Computed values

PBEsol run on (11-20) trigonal Au2Ca2AsSb surface in #156, 4.5 Å thick film finished: electron affinity (EA) = 3.1 eV
PBEsol run on (11-20) rhombohedral TiSrO3 surface in #148, 8.0 Å thick film finished: electron affinity (EA) = 2.4 eV; vs measured: TiSrO3 (perovskite, Pm-3m): electron affinity = 4.1 eV (single crystal)
TASK run on CaWO4 in I41/amd, (100) surface, 11.0 Å film finished: electron affinity (EA) = 2.4 eV
HISS run on Bi2STeI2, isolated sheet (remark: doubtful) finished: electron affinity (EA) = 4.7 eV
vdW-DF run on (11-20) hexagonal MgO surface in #186, 6.5 Å thick film finished: electron affinity (EA) = 2.4 eV; vs measured: MgO (Fm-3m): electron affinity = 1 eV
HISS run on (100) monoclinic Zn2SiF8 surface in #12, 8.7 Å thick film finished: electron affinity (EA) = 3.1 eV
MS-B86bl run on Sb3AsS6, neutral As-on-Sb antisite defect (3-fold site) in a sheet, cell size N_atoms = 40 (remark: doubtful) finished: electron affinity (EA) = 4.2 eV
LDA run on Cd2SeTe in Pmn21, (100) surface, 8.9 Å film finished: electron affinity (EA) = 4.4 eV
r2SCAN run on (10-10) trigonal Sn2Ca6O surface in #164, 11.9 Å thick film finished: electron affinity (EA) = 3.3 eV
SCAN+rVV10 run on (100) tetragonal Ba4As2O surface in #107, 10.1 Å thick film finished: electron affinity (EA) = 1.5 eV
r2SCAN run on (11-20) hexagonal ScYCS surface in #186, 3.5 Å thick film finished: electron affinity (EA) = 2.1 eV
LDA run on Bi2Sb2S3Se3, sheet (remark: doubtful) finished: electron affinity (EA) = 4.8 eV